Simulation summary

1. B2 TiRu in Pm-3m, cubic: GGA-PBEsol density 8.766 g/cm3, nearest-neighbor distance averaged over all atoms 2.636 Å, cell length a 3.044 Å, average nearest-neighbor distance at the 8-coordinate Ti site 2.636 Å [observed: a = 3.067 Å (B2)]
2. AuCl, sheet, under an in-plane biaxial strain of +1%: HSE06 calculated direct band gap 3.494 eV
3. WZ GaAs: GW (G0W0@PBE) calculated bandgap 0.6 eV [observed: GaAs (phase not stated): band gap 1.43 eV (low-temperature grown)]
4. tetragonal Mo2B, (001) plane strained biaxially by +1%: MACE-MPA-0 (machine-learned potential) atomic volume 12 Å3/atom [observed: unstrained Mo2B (I4/mcm): volume 12.15 Å³/atom (diffraction)]